Computed values

HSE06 predicts that tetragonal MgBeSi2As4 in I-4 (remark: doubtful: it includes the strain energy of another functional's geometry) has an energy of mixing ΔE_mix (reference states: MgSiAs2 and BeSiAs2, both in space group I-42d) of 48.39 meV per atom.
r2SCAN+SOC gives tetragonal LaScPt2Zn in I-4m2 (ε_biax = +3% in the (001) plane, all other strains zero) a N(E) within ~0.2 eV of E_F of 0.688 states/eV per atom, an E_strained − E_unstrained of 24.82 meV per atom and an average in-plane normal stress (+ tensile, − compressive) of 5.910 GPa.
DD-PBE0 gives monoclinic Li3PTeSe3 in Cm a calculated E_g (direct) of 2.958 eV.
r²SCAN predicts that WMoRu2 in I4/mmm has an in-plane ρ_0 × λ (⊥ c) of 4.274 10⁻¹⁶ Ω m² and a ρλ along the c-axis of 5.606 10⁻¹⁶ Ω m².
rVV10 gives triclinic SeOF2 in P1 (external pressure of 1 GPa) a V/N of 15.6 Å³ per atom. In the lab, SeOF2 (Pca21) at ambient pressure shows a volume of 16.44 Å³/atom (diffraction).
PBEsol gives rhombohedral Sc2SnSe in R-3m a lowest zone-centre optic mode frequency (negative when imaginary) of 106.3 cm^-1.
HSE06 predicts that wurtzite CdS in P63mc (+3% biaxial strain in the (0001) plane) has a calculated E_g (direct) of 2.078 eV. In the lab, unstrained CdS (P63mc) shows a band gap of 2.4 eV (295 K).
SOGGA11 predicts that orthorhombic TiIrRhCu in Pmmm has a V/N of 14.1 Å³ per atom.
HSE06 gives SrPt5 in P6/mmm (+2.4% biaxial strain in the (10-10) plane) a N(E) within ~0.2 eV of E_F of 0.484 states/eV per atom, an E_strained − E_unstrained of 19.51 meV per atom and an average in-plane normal stress (+ tensile, − compressive) of 6.811 GPa.
LDA predicts that tetragonal Ti4RuCu3 in P4mm has a formation energy per atom of -0.16 eV per atom.
PBEsol predicts that ZrMoZn4 in F-43m has a V/N of 14.6 Å³ per atom.
PET-OMat-S (machine-learned potential) gives orthorhombic W2VSi6 in C222 a V/N of 13.4 Å³ per atom.
HSE06 predicts that rhombohedral BaSrPdGa in R3m has a V/N of 37.1 Å³ per atom.
r²SCAN predicts that K2Mg2PSb in P4mm has a V/N of 28.4 Å³ per atom.
HSE06 predicts that monoclinic PbCd2ZnSe4 in Pm has a calculated band gap of 1.30 eV.
GW (G0W0 from HSE06) gives AgAlSe2 in R-3m a calculated band gap of 2.30 eV. As measured, AgAlSe2 (chalcopyrite, I-42d) has a band gap of 2.55 eV.
MS1 gives triclinic VMoNi10 in P-1 (remark: doubtful: it includes the strain energy of another functional's geometry) a formation energy per atom of -0.06 eV per atom.
r²SCAN gives orthorhombic Ag2PbS3 in Cmc2_1 a lowest zone-centre optic mode frequency (negative when imaginary) of 22.46 cm^-1.
PBEsol predicts that monoclinic CrCuTe4 in P2/m (-1.5% (100) biaxial strain) has a magnetic moment of 0.41 μB/atom.
HSE06 gives orthorhombic Mg2Sc2Ni in Fmmm (remark: doubtful: the k-mesh, or the interpolation on it, may be too coarse) a V/N of 20.4 Å³ per atom.
r²SCAN gives Ag2Ga2TeS3 in C2 a calculated band gap of 1.33 eV.
r²SCAN gives CsCu4P3 in R-3m a lowest zone-centre optic mode frequency (negative when imaginary) of 51.25 cm^-1.
PBEsol gives cubic BaSc2Mg in Fm-3m an elastic tensor component C44 of 27.28 GPa, a Drude plasma energy ħω_p averaged over directions of 2.438 eV, a (ρλ)_avg over directions of 16.96 10⁻¹⁶ Ω m² and a Poisson's ratio (Hill) of 0.338.
r²SCAN gives Ba3Bi2O8 in R-3m a calculated E_g (direct) of 1.898 eV.